{"formula": "rhombohedral SbNiF6", "sg": "R-3", "xc": "HSE06", "magnetic moment [μ_B/atom]": 0.1}
{"formula": "orthorhombic CsLiFeS2", "sg": "Cmme", "case": "moments aligned in the same direction", "xc": "TASK", "magnetic moment [μ_B/atom]": 0.8}
{"formula": "orthorhombic Co3GeSi", "sg": "Cmcm", "case": "ferromagnetic configuration", "xc": "r²SCAN", "magnetic moment [μ_B/atom]": 0.3}
{"formula": "tetragonal Fe6Cu3PdMn2", "sg": "P4/mmm", "xc": "PBEsol", "remark": "doubtful", "magnetic moment [μ_B/atom]": 0.9}
{"formula": "orthorhombic Co5Ni", "sg": "Cmmm", "case": "uniaxial [100] strain of +1.6%, laterally clamped", "xc": "r²SCAN", "magnetic moment [μ_B/atom]": 1.7}
{"formula": "orthorhombic Nb4Mn3Fe", "sg": "Pmmm", "case": "+0.8% (010) biaxial strain", "xc": "PBEsol", "magnetic moment [μ_B/atom]": 0.1}
{"formula": "C15 ZrFe2", "sg": "Fd-3m", "xc": "WC", "magnetic moment [μ_B/atom]": 1.0, "experiment": "net moment 1.05 μB/atom (at 4.2 K)"}
{"formula": "FeMoF6", "sg": "R-3", "case": "on the lattice of CuMoF6", "xc": "AM05", "magnetic moment [μ_B/atom]": 0.8}
{"formula": "TiMnO3-II", "case": "pressurized to 5 GPa", "xc": "r²SCAN", "magnetic moment [μ_B/atom]": 0.0}
{"formula": "Co4PtSi5", "sg": "P4/m", "xc": "SOGGA", "magnetic moment [μ_B/atom]": 0.1}
{"formula": "orthorhombic Fe5Al3", "sg": "Cmmm", "case": "uniaxial [001] strain of +1.5%, laterally clamped", "xc": "WC", "magnetic moment [μ_B/atom]": 0.4}
{"formula": "K2BaIrO4", "sg": "I-4m2", "xc": "r²SCAN", "magnetic moment [μ_B/atom]": 0.0}
{"formula": "1T-vanadium(IV) telluride", "case": "+1.5% (0001) biaxial strain", "xc": "MS0", "magnetic moment [μ_B/atom]": 0.5}
{"formula": "OsS2Br12", "sg": "C2/m", "xc": "rMS-RPBEl", "magnetic moment [μ_B/atom]": 0.1}
{"formula": "MnCd2Bi3S6", "sg": "C2/m", "xc": "AM05", "remark": "not the ground state", "magnetic moment [μ_B/atom]": 0.2}
{"formula": "tetragonal Mn2Cu3", "sg": "I4/mmm", "xc": "BEEF-vdW", "remark": "not the ground state", "magnetic moment [μ_B/atom]": 1.5}
{"formula": "tetragonal La2Er2In2O", "sg": "I4/mmm", "xc": "HSEsol", "magnetic moment [μ_B/atom]": 0.9}
{"formula": "RuFe2ZnC", "sg": "P4/mmm", "case": "at 10 GPa", "xc": "PBEsol", "magnetic moment [μ_B/atom]": 0.7}
{"formula": "monoclinic MnRh2WO8", "sg": "P2/m", "xc": "HSE06", "magnetic moment [μ_B/atom]": 0.3}
{"formula": "tetragonal TiFe2In", "sg": "P4/mmm", "xc": "MS0", "remark": "doubtful", "magnetic moment [μ_B/atom]": 0.8}
{"formula": "tetragonal FeTi2Ga2", "sg": "P4/mbm", "case": "+1.5% (001) biaxial strain", "xc": "r²SCAN", "magnetic moment [μ_B/atom]": 0.3}
{"formula": "LuPt2Ni", "sg": "P4/mmm", "xc": "mTASK", "magnetic moment [μ_B/atom]": 0.1}
{"formula": "monoclinic Mg2CuHg3O6", "sg": "C2/m", "xc": "PBEsol+U", "magnetic moment [μ_B/atom]": 0.1}
{"formula": "cubic Cu4As6N12O", "sg": "I-43m", "xc": "PBEsol", "magnetic moment [μ_B/atom]": 0.1}
{"formula": "rhombohedral MnPtTe", "sg": "R3m", "xc": "PBEsol", "magnetic moment [μ_B/atom]": 0.0}
{"formula": "monoclinic CsTiSe2", "sg": "C2/c", "xc": "r²SCAN", "magnetic moment [μ_B/atom]": 0.2}
{"formula": "cubic MnHg3Se4", "sg": "P-43m", "case": "-0.5% (111) biaxial strain", "xc": "HSE06", "magnetic moment [μ_B/atom]": 0.6}
{"formula": "hexagonal PtNi7", "sg": "P-6m2", "case": "+1.5% uniaxial deformation along [11-20]", "xc": "HSE06", "remark": "doubtful: the cell isn't fully relaxed", "magnetic moment [μ_B/atom]": 0.9}
{"formula": "CsVSe2", "sg": "C2/c", "case": "spins alternating (110) planes", "xc": "LDA", "magnetic moment [μ_B/atom]": 0.0}
{"formula": "VSn3S7Se", "sg": "P3m1", "case": "-3% biaxial strain in the (0001) plane", "xc": "rVV10", "magnetic moment [μ_B/atom]": 0.1}
{"formula": "orthorhombic TaCr2BC", "sg": "Pmc2_1", "case": "in the unit cell of TaMo2BC", "xc": "PBEsol", "magnetic moment [μ_B/atom]": 0.1}
{"formula": "tetragonal ScCr2Ge2", "sg": "I4/mmm", "case": "-1.5% (001) biaxial strain", "xc": "LDA", "magnetic moment [μ_B/atom]": 0.0}